DFT results

When InAu2Si3 in P-4m2, no. 115 is calculated with DFT (PBEsol) (remark: without LO-TO splitting), the ω_max(Γ) is 289 1/cm.
We ran r2SCAN meta-GGA on Sc2S3 in C2/m, no. 12 and found that its wavenumber of the lowest-lying optical phonon at the Brillouin zone centre (negative if imaginary) is 83.37 1/cm.
When PtMgCuSb in F-43m, no. 216 is calculated with DFT-LDA, the volume is 16.3 Å3/atom.
We ran DD-RSH-CAM on Pb3BaO4 in I4mm, no. 107 (at the lattice parameters of SrPb3O4) and found that its theoretical electronic band gap is 3.25 eV.
When CsGaS2 in R-3m is calculated with PET-MAD-S 1.6 (machine-learned potential), the volume is 23.9 Å3/atom. As measured, CsGaS2 (C2/c) has a volume of 30.83 Å³/atom (diffraction).
We ran HSE06 hybrid DFT on Sb2Ti4O11 in C2/m, no. 12 and found that its wavenumber of the lowest-lying optical phonon at the Brillouin zone centre (negative if imaginary) is -167.7 1/cm.
We ran SOGGA11 on Sn3Ge3Si2 in R3m, no. 160 and found that its ΔHf is 0.13 eV/atom.
We ran HSE06 hybrid DFT on LiGeN in P63mc, no. 186 (remark: doubtful: it includes the strain energy of another functional's geometry) and found that its ΔHf is -0.34 eV/atom.